DFT results

At the r²SCAN+rVV10 level, CdVO3Cl (space group Pnma) shows a magnetization M of 0.00 Bohr magnetons per atom.
According to r²SCAN+rVV10, the (100) face of Zr$_{2}$NiAs (zirconium nickel arsenide) (space group P2$_{1}$/m) (spin polarisation off) has a surface energy of 2.03 J m⁻².
At the r²SCAN+U level, Fe5SiO8 (space group P21/c) (remark: with a line 82% as strong at 424 cm⁻¹) shows a position of the strongest IR band of 814 cm^-1.
According to r²SCAN+rVV10, ZrTe$_{4}$ (zirconium telluride) (space group P2$_{1}$/m) has an enthalpy of formation of -0.65 eV/atom.
At the DFT (r2SCAN) level, TlNbSe$_{2}$ (thallium niobium selenide) (space group P$\bar{6}$m2) shows an enthalpy of formation of -0.86 eV/atom.
At the r²SCAN+rVV10 level, Na6GaGe2 (space group R-3m) shows a V/N of 24.8 Å3/atom.
At the DFT (r2SCAN) level, BiSbO$_{4}$ (bismuth antimonate) (space group P$\bar{1}$) shows a V/N of 13.4 Å3/atom. In the lab, BiSbO4 (C2/c) shows a volume of 12.86 Å³/atom (293 K, diffraction).
At the DFT (r2SCAN) level, MgBe$_{3}$Te$_{4}$ (magnesium beryllium telluride) (space group P$\bar{4}$3m) shows a bulk modulus of 52 GPa.
According to DFT (r2SCAN), δ-yttrium sulfide (space group P2$_{1}$/m) has a V/N of 23.9 Å3/atom. When it is measured, the volume is 23.57 Å³/atom (293 K, diffraction).
At the hybrid DFT (HSE06) level, half-Heusler SnPtZr shows a calculated band gap of 1.32 eV.
At the DFT (r2SCAN) level, AgCdGaTe$_{3}$ (silver cadmium gallium telluride) (space group C222$_{1}$) (temperature: 300) shows a κ$_{L}$ along c at 300 K (r2SCAN-BTE) of 2.01 W m⁻¹ K⁻¹.
At the DFT (r2SCAN) level, Sr3CuZn2 (space group Pnma) shows an enthalpy of formation of -0.14 eV/atom.
According to DFT (r2SCAN), scheelite praseodymium orthovanadate has an enthalpy of formation of -3.22 eV/atom.
At the Boltzmann equation in r²SCAN level, Zr$_{3}$Al$_{2}$O (zirconium aluminum oxide) (space group P4$_{1}$32) shows an off-diagonal share of the lattice thermal conductivity at 300 K from r2SCAN Boltzmann transport of 1.68 % and a mean ratio of phonon line width to phonon frequency at 300 K (DFT-BTE, r2SCAN) of 0.50 %.
According to DFT (r2SCAN), KBiCu$_{2}$S$_{3}$ (potassium bismuth copper sulfide) (space group P$\bar{1}$) has a rigidity modulus of 16 GPa and a Young's modulus (Y) of 41 GPa.
At the Boltzmann equation in r²SCAN level, Cd$_{2}$B$_{2}$O$_{5}$ (cadmium pyroborate) (space group P$\bar{1}$) shows an off-diagonal share of the lattice thermal conductivity at 300 K from r2SCAN Boltzmann transport of 16.31 %, a lattice thermal conductivity anisotropy κ$_{max}$/κ$_{min}$ at 300 K (r2SCAN) of 1.54, a r2SCAN phonon thermal conductivity κ$_{ph}$ in the direction of poorest heat conduction at 300 K of 1.99 W m⁻¹ K⁻¹, an average frequency-normalised phonon broadening at 300 K at the r2SCAN level of 4.2 % and an average κ$_{L}$ at 300 K (BTE, r2SCAN) of 2.42 W m⁻¹ K⁻¹.
At the hybrid DFT (HSE06) level, GaMg$_{2}$SbN$_{4}$ (space group Pmn2$_{1}$) shows a V/N of 12.8 Å3/atom.
At the Boltzmann equation in r²SCAN level, Y4InN3 (space group P63/mmc) shows an off-diagonal share of the lattice thermal conductivity at 300 K from r2SCAN Boltzmann transport of 3.00 % and an average frequency-normalised phonon broadening at 300 K at the r2SCAN level of 1.5 %.
According to DFT (r2SCAN), Sr$_{2}$ZnWO$_{6}$ (strontium zinc tungstate) (space group I4/m) has a magnetization M of 0.00 Bohr magnetons per atom.
According to DFT (r2SCAN), Ta4Al3 (space group P6/mmm) has a magnetization M of 0.00 Bohr magnetons per atom.
At the hybrid DFT (HSE06) level, perovskite BiSrO$_{3}$ (remark: with a line 94% as strong at 251 cm⁻¹) shows a position of the strongest IR peak (HSE06) of 431 cm^-1.
At the the Bethe-Salpeter equation (on r²SCAN's bands) level, HfSnO$_{4}$ (hafnium tin oxide) (space group Cmmm) shows a BSE-calculated electron–hole binding energy of the lowest-lying spin-singlet exciton of 0.286 eV and an energy spacing from the lowest singlet exciton (S$_{1}$) to the first nondark one of 279 meV.
According to DFT (r2SCAN), ZnWO$_{4}$ (zinc tungstate) (space group P2/c) has a κ$_{L}$ along a at 300 K (BTE, r2SCAN) of 4.17 W m⁻¹ K⁻¹, a b-axis κ$_{l}$ at T = 300 K obtained by solving the BTE with the r²SCAN functional of 2.60 W m⁻¹ K⁻¹, a κ$_{L}$ along c at 300 K (r2SCAN-BTE) of 6.37 W m⁻¹ K⁻¹, a Λ$_{50}$ at 300 K (phonon BTE, r2SCAN) of 12.1 nm, an isotopically pure average lattice thermal conductivity at 300 K (r2SCAN, BTE) of 4.41 W m⁻¹ K⁻¹ and a proportion of heat-carrying phonon scattering due to four-phonon interactions in an r2SCAN BTE calculation at 300 K of 7.9 %. In the lab, ZnWO4 (P2/c) shows a thermal conductivity of 4.54 W/(m K) (along c, 300 K, steady-state longitudinal heat flow).
According to r²SCAN+rVV10, RbGe$_{3}$As$_{3}$ (space group Pnma) has a calculated band gap of 0.96 eV.